Calculations on orthorhombic Sn4Ge3Si3 (Imm2) with HISS (remark: doubtful) yield a theoretical smallest direct gap of 0.500 eV.

Calculations on cubic CaCu4In (F-43m) (+1.5% uniaxial deformation along [001]) with DFT (r2SCAN) yield a lowest optical phonon at the zone centre (negative if imaginary) of 100.6 cm⁻¹.

Calculations on wurtzite CdSe (+1.5% uniaxial deformation along [11-20]) with DFT (r2SCAN) yield a volume of 29.0 Å³ per atom. Experimentally, unstrained CdSe (P63mc) has a volume of 28.05 Å³/atom (diffraction).

With rigid-ion Morse (force field), we obtain for spinel Ni2GeO4 ((001) biaxial strain, ε = -1%) a volume of 10.0 Å³ per atom.

Calculations on tetragonal RuLiZn2 (P4/mmm) with MACE-MPA-0 (machine-learned potential) (remark: without LO-TO splitting) yield a top optical phonon of 357 cm⁻¹.

With SOGGA11, we obtain for trigonal Au9InSb2 (P-3m1) a volume of 19.2 Å³ per atom.

With DFT-PBEsol, we obtain for monoclinic Pb2MgSn3Se6 (C2/m) a shear modulus (Hill average) of 27.53 GPa, a Young's modulus (Hill average) of 70.21 GPa, a Poisson's ratio (Hill average) of 0.275, a longitudinal speed of sound in a polycrystal of 3.647 km/s and a transverse speed of sound in a polycrystal of 2.032 km/s.

With hybrid DFT (HSE06), we obtain for beta-MgAgSb a lowest optical phonon at the zone centre (negative if imaginary) of 46.23 cm⁻¹.